Simulation summary

- HfZrS4 (No. 10): PET-MAD-S 1.6+D3(BJ) (machine-learned potential) volume 22.6 Å³/atom
- Ge4SSe3 (Pm): LDA volume 20.9 Å³/atom
- lanthanum orthotantalate (LaTaO4) (No. 31): r²SCAN energy of formation -3.27 eV/atom
- InGaS3 (No. 8): HSE06@PBE calculated band gap 1.91 eV; vs experimental value: InGaS3 (P61): band gap = 2.73 eV (imaging spectroscopic ellipsometry)
- TiNbCoAl5 (No. 123): WC+SOC density of states within about 0.2 eV of the Fermi level 0.674 states/eV per atom
- InAlAsBi (No. 160): PBEsol (remark: doubtful) elastic constant C44 20.93 GPa, Poisson's ratio (Hill average) 0.301, longitudinal speed of sound in a polycrystal 3.665 km/s, transverse speed of sound in a polycrystal 1.956 km/s, elastic Debye temperature 209.7 K
- WMoS2Te2 (No. 187), shear strain of +0.75% between the [11-20] and [0001] directions: PBE+D3(BJ) energy relative to the unstrained cell 0.092 meV/atom, shear stress 0.193 GPa
- Lu2ScIn9 (P-3m1): PBE volume 24.2 Å³/atom
- boron nitride (BN) (No. 187), under 2 GPa: rVV10 change in volume -4.555 %
- Cs4AgInH8 (No. 65): RPBE (remark: doubtful: it includes the strain energy of another functional's geometry) energy of formation 0.10 eV/atom
- ZrHf2TiS8 (No. 21): MACE-MPA-0 (machine-learned potential) (remark: without LO-TO splitting) top optical phonon 369 cm-1
- Y4AlN5 (R-3m): SevenNet-l3i5 (machine-learned potential) lowest optical phonon at the zone centre (negative if imaginary) 80.25 cm⁻¹
- Ti2TaVSi4 (Pmm2), +1.5% biaxial strain in the (001) plane: PBE lattice constant a 2.970 Å, lattice constant b 8.346 Å, lattice constant c 4.846 Å, density 6.084 g/cm³, mean distance to the nearest neighbour 2.642 Å, shortest distance from Ti to its first shell of neighbours 2.650 Å
- hafnium(IV) sulfide (HfS2), two-dimensional crystal: PBE hole mass (harmonic mean over directions) 0.260 m_e
- cubic perovskite PbSnO3 (Pm-3m): GW (G₀W₀@PBE) calculated smallest direct gap 3.280 eV; vs experimental value: PbSnO3 (Fd-3m): band gap = 2.8 eV (powder, UV-vis diffuse reflectance)
- TaW6 (No. 139), +0.75% biaxial strain parallel to (001): PBE lattice constant a 3.222 Å, lattice constant c 22.33 Å, density 18.39 g/cm³, mean distance to the nearest neighbour 2.767 Å, shortest distance from W to its first shell of neighbours 2.758 Å, longest distance from W to its first shell of neighbours 2.811 Å
- tantalum(IV) telluride (TaTe2) (No. 160): LDA density of states within about 0.2 eV of the Fermi level 0.862 states/eV per atom, mean Fermi velocity 2.680 10⁵ m/s
- alarsite (aluminum orthoarsenate): HSE06@PBE calculated smallest direct gap 5.874 eV
- NiAgPt2 (P4/mmm): PBE density of states within about 0.2 eV of the Fermi level 0.988 states/eV per atom, mean Fermi velocity 3.566 10⁵ m/s, spin polarisation near the Fermi level -27.13 %, largest spin moment on one atom 0.679 μB, Drude plasma energy (mean over directions) 5.918 eV, Drude plasma energy (in the basal plane) 6.225 eV
- TlNaSn2I6 (No. 123): PET-MAD-S 1.6 (machine-learned potential) energy of formation -0.74 eV/atom
- BiSbS3 (No. 160): LDA (remark: doubtful: it includes the strain energy of another functional's geometry) energy of formation -0.45 eV/atom
- Ru5Rh (No. 25), +2% biaxial strain parallel to (001): PET-OMat-S (machine-learned potential) energy relative to the unstrained cell 19.88 meV/atom, mean in-plane stress, positive in tension 11.12 GPa
- Sr6Mn3SnO14 (No. 38): r²SCAN largest spin moment on one atom 2.870 μB
- Ta3V7Ge6 (No. 189): SevenNet-0 (machine-learned potential) bulk modulus 177 GPa